DFT results

With PBEsol, we obtain for the chalcopyrite MgSnP2(110) surface (6.3 Å thick layer) an ionization potential of 5.2 eV.
Calculations on a neutral Y vacancy in YC6 in P63/mmc (42-atom cell, C-rich) with r²SCAN (remark: doubtful: it includes the strain energy of another functional's geometry) yield a ΔE_f of -0.3 eV.
Calculations on galena (PbS) with r²SCAN yield a unit-cell parameter a of 5.979 angstrom, a density of 7.435 g/cc, a mean nearest-neighbour distance of 2.990 angstrom and a mean nearest-neighbour (NN) distance of sulfur for a coordination number of 6 of 2.990 angstrom. When PbS (Fm-3m) is measured, a = 5.91 Å (rock-salt, 298 K) and the density is 7500 kg/m³ (cubic, 299 K).
With PBE, we obtain for rhombohedral ordered Hf0.5Zr0.5C in R-3m, #166 a ΔE_f of -1.0 eV atom⁻¹.
With HSE06@PBE, we obtain for the (11-20) surface of MgZnO2 in R-3m (9.0 Å film) a calculated E_gap of 2.9 eV. As measured, Mg0.5Zn0.5O (alloy) has a band gap of 4.5 eV (film, metastable solid solution).
Calculations on the orthorhombic TaNb2CN2(001) surface in Immm, #71 (14.0 Å thick layer) with LDA yield an average DOS within approximately ±0.2 eV of the Fermi level of 0.453 states/eV per atom.
With optB86b-vdW, we obtain for orthorhombic PtPdSi2 in Pmc2_1, #26 (remark: doubtful: it includes the strain energy of another functional's geometry) a ΔE_f of -0.6 eV atom⁻¹.
With PBEsol, we obtain for a neutral native O interstitial in tetragonal CoZnO2 in P-4m2, #115 (32 atoms per supercell) a maximum change in position of a host atom of 0.217 angstrom.
Calculations on C54 TiSi2 in Fddd, #70 with PBE yield a volume per atom of 14 A^3/atom. In experiments on it, the volume is 14.14 Å³/atom (diffraction).
With r²SCAN, we obtain for a vanadium dopant on a Zr site (next to 5 C and 1 N) in tetragonal TiZrCN in P4mm, #99 (dopant: V, 12.5%) an average DOS within approximately ±0.4 eV of the Fermi level of 0.284 states/eV per atom.
With PBEsol, we obtain for the orthorhombic ordered TiNiGe0.5Si0.5(100) surface in Pmn2_1, #31 (3.7 Å thick layer) an E_surf of 2.3 J/m2.
With r²SCAN, we obtain for monoclinic ScYO3 in Cm, #8 a mean clamped-ion dielectric constant of 4.046 and a static refractive index n(0) averaged over directions of 2.011.
With SevenNet-l3i5 (machine-learned potential), we obtain for beta-Ge3N4 in P6_3/m, #176 a C44 of 62.02 GPa.
Calculations on the trigonal CV2(10-10) surface in P-3m1, #164 (9.9 Å thick layer) with PBE yield an average DOS within approximately ±0.2 eV of the Fermi level of 0.827 states/eV per atom.
Calculations on the orthorhombic Ta2NbSi6(001) surface in C222, #21 (19.8 Å thick layer) with r²SCAN+rVV10 yield an average DOS within approximately ±0.2 eV of the Fermi level of 0.544 states/eV per atom.
With PBE, we obtain for the monoclinic HfSe2(001) surface in P2_1/c, #14 (13.2 Å thick layer) an electron affinity of 4.4 eV.